Calculated properties

We ran r2SCAN meta-GGA on interstitial He in Ti3SiN (Cmcm) and found that its Δμ$_{tot}$ of the cell upon incorporation of a single He atom is 0.00 μB.
When PdZn$_{15}$Sn$_{16}$Sb$_{16}$P$_{16}$ (P1) is calculated with r²SCAN+rVV10, the average volume per atom is 26.3 A^3/atom.
When the (110) surface of Nb3Mo (Fm-3m) is calculated with RPBE, the DFT (RPBE) adsorption energy for H* is -0.78 eV, the DFT (RPBE) adsorption energy for S* is -2.94 eV and the difference in energy of adsorption (H minus S) at the GGA-RPBE level is 2.16 eV.
When CoPt$_{3}$Si$_{4}$ (P2$_{1}$/m) (NM calculation) is calculated with r2SCAN meta-GGA, the calculated E$_{g}$ is 0.00 eV.
We ran DD-r²SCANH with spin-orbit coupling on La$_{2}$ZrSe$_{5}$ (Pnma) and found that its E$_{g}$^dir − E$_{g}$ (DD-r2SCANH) is 0.00 eV.
We ran DFT (PBEsol) on Pt$_{2}$Ga$_{3}$ (P$\bar{3}$m1) and found that its average volume per atom is 16.3 A^3/atom. Experiment gives Pt2Ga3 (P-3m1) a volume of 15.95 Å³/atom (diffraction).
We ran HSE06 hybrid DFT on MgZnTeSe (R3m) and found that its calculated lowest direct bandgap is 2.54 eV and its calculated E$_{g}$^SOC is 2.25 eV.
We ran r²SCAN+rVV10 on HgIn$_{4}$Te$_{3}$ (P2$_{1}$/m) and found that its bulk modulus is 42 GPa.